- tetragonal TiCuRbN2 (space group No. 115): GGA-PBEsol formation energy -0.65 eV per atom
- hexagonal V3KGe2O9 (space group No. 194): r²SCAN magnetic moment 0.40 μB per atom
- hexagonal ordered Si0.5Ge0.5 (space group No. 194): PET-OMAD-S (machine-learned potential) bulk modulus 81 GPa
- willemite-II silicon nitride: LDA calculated smallest direct gap 4.109 eV; vs measured: Si3N4 (c (cubic), Fd-3m): band gap 4.8 eV
- InGaP2 (space group P3m1): GGA-PBE volume 23.6 Å³ per atom
- cubic Ag3Ta (space group No. 221), uniaxial [111] strain of -1.5%: AM05 volume 17.0 Å³ per atom
- orthorhombic BN (boron nitride) (space group No. 42), uniaxial [001] strain of -3%: LDA lowest optical phonon at the zone centre (negative if imaginary) 718.1 cm⁻¹
- B2 cobalt aluminide (space group No. 221), 5 GPa: SevenNet-0 (machine-learned potential) volume 11.3 Å³ per atom
- CdCuS2 (space group P3m1): AM05 (remark: without LO-TO splitting) highest zone-center phonon 317 cm⁻¹
- orthorhombic WTiO5 (space group No. 31), +1% (001) biaxial strain: GGA-PBE calculated smallest direct gap 2.054 eV
- orthorhombic W2TeO9 (space group No. 65), 10 GPa: GGA-PBE lattice constant a 7.308 Å, lattice constant b 12.52 Å, lattice constant c 3.774 Å, density 6.149 g/cm³, mean distance to the nearest neighbour 1.890 Å, shortest distance from O to its first shell of neighbours 1.887 Å
- BaSb2 (space group P21/m), -1.5% uniaxial strain along [010]: GGA-PBE energy relative to the unstrained cell 1.229 meV/atom, uniaxial stress, positive in tension -0.729 GPa
- monoclinic CuKH2O2 (space group No. 5): GGA-PBEsol volume 13.8 Å³ per atom
- monoclinic MoZr2HfC2N2 (space group No. 8): GGA-PBEsol density of states within about 0.2 eV of the Fermi level 0.509 states/eV per atom
- Rb2Te (space group P63/mmc): PET-OMat-S (machine-learned potential) volume 44.3 Å³ per atom
- trigonal ReSnSe4 (space group No. 156), 4 GPa: rev-vdW-DF2 lattice constant a 3.633 Å, lattice constant c 11.36 Å, density 7.935 g/cm³, mean distance to the nearest neighbour 2.609 Å, mean distance from the Re site to its 6 nearest neighbours 2.543 Å
- hexagonal Be (beryllium) (space group No. 194), +1.6% (0001) biaxial strain: r²SCAN volume 8.2 Å³ per atom; vs measured: unstrained Be (P63/mmc): volume 8.11 Å³/atom (diffraction)
- CdBr2, sheet, -0.75% biaxial strain in its plane: GGA-PBE lowest optical phonon at the zone centre (negative if imaginary) 68.20 cm⁻¹
- tetragonal SnPbSeTe (space group No. 123), uniaxial [110] strain of -2%: PET-OMat-S (machine-learned potential) volume 31.3 Å³ per atom
- SrCaTiSnO6 (space group Pmmm): r²SCAN hole mass (harmonic mean over directions) 1.129 m_e
- hexagonal WTiGe (space group No. 189): GGA-PBEsol volume 15.4 Å³ per atom
- Sn3As4 (space group P63/m): GGA-PBE density of states within about 0.4 eV of the Fermi level 0.293 states/eV per atom, elastic constant C11 40.76 GPa, elastic constant C12 22.88 GPa, elastic constant C13 19.96 GPa, elastic constant C33 58.62 GPa, elastic constant C44 -0.63 GPa
- tetragonal Al2PtCo (space group No. 123), +2% biaxial strain parallel to (001), zero out-of-plane strain: GGA-PBE density of states within about 0.2 eV of the Fermi level 0.329 states/eV per atom, mean Fermi velocity 6.875 10⁵ m/s, spin polarisation near the Fermi level 28.90 %, largest spin moment on one atom 0.797 μB, mean in-plane stress, positive in tension 6.849 GPa
- rhombohedral ZrSi4C5 (space group No. 160): GGA-PBE hole mass (harmonic mean over directions) 0.363 m_e
- tetragonal Co4Fe (space group No. 139), uniaxial [100] strain of -2%: MACE-MPA-0 (machine-learned potential) volume 11.1 Å³ per atom
- orthorhombic SbSI (antimony sulfide iodide) (space group No. 62), +3% shear, axes [010] and [100]: PBE+D3(BJ) electron effective mass 0.33 electron masses
- orthorhombic Li2HOCl (space group No. 62): WC (remark: doubtful: it includes the strain energy of another functional's geometry) formation energy -1.71 eV per atom
- Bi2As2SeS3Te2, sheet, on the lattice of Bi2Sb2SeS3Te2: revPBE (remark: doubtful) electron affinity 4.98 eV
- tetragonal In2Ba3O6 (space group No. 139), uniaxial [001] strain of -1.2%: HSE06 calculated smallest direct gap 2.783 eV
- orthorhombic WIrO5 (space group No. 38), -1.6% (001) biaxial strain: rSCAN density of states within about 0.2 eV of the Fermi level 0.219 states/eV per atom, energy relative to the unstrained cell 13.78 meV/atom, mean in-plane stress, positive in tension -10.62 GPa
- rhombohedral RuHgP2 (space group No. 160), 6 GPa: LAK density of states within about 0.2 eV of the Fermi level 0.717 states/eV per atom, mean Fermi velocity 4.046 10⁵ m/s
- 4H-zinc sulphide (space group No. 186), -0.8% (0001) biaxial strain: MACE-MPA-0+D3(BJ) (machine-learned potential) energy relative to the unstrained cell 1.266 meV/atom, mean in-plane stress, positive in tension -1.323 GPa